Formula	Symmetry	Case	Method	Remark	Atomic volume [Å3/atom]	measured
Cd2SeTe	I-42d	at 1 GPa	WC	-	30	-
rhombohedral Lu2IrNi3	R-3m	-	r2SCAN	-	15	-
NaAgPtF6	P312	-	PBEsol	-	15	-
rhombohedral LiPbF3	R3m	-	LDA	-	11	-
orthorhombic Au2TeS	Cmc21	-	PET-MAD-S 1.6 (machine-learned potential)	-	25	-
wurtsalt ZnZrN2	-	under 10 GPa pressure	r2SCAN	-	12	-
CaO	-	uniaxial [110] strain of -3%	PBEsol	-	13	unstrained CaO (Fm-3m): volume = 13.91 Å³/atom (diffraction)
AlAs	-	-	GFN1-xTB (tight binding)	-	22	volume = 22.67 Å³/atom (diffraction)
tetragonal CsKMg2Sb2	P4mm	-	r2SCAN	-	35	-
orthorhombic Sn3GeO8	Pmmm	-	PET-OMat-S (machine-learned potential)	-	12	-
PtAu2In	I-4m2	-	AM05	-	17	-
orthorhombic Co4Al3Ge	Pmmm	-	PBEsol	-	11	-
hexagonal La2O3	P-3m1	-	PET-OMAD-S (machine-learned potential)	doubtful: it relaxed to a cell whose proportions differ from the given one's by over 8%	16	La2O3 (Ia-3): volume = 18.62 Å³/atom (diffraction)
monoclinic LuHf3Pd4	Cm	-	r2SCAN	-	19	-
orthorhombic In4AlP5	Imm2	-	GFN1-xTB (tight binding)	-	25	-
hexagonal Ni2GaAl	P63/mmc	-	PBEsol	-	13	-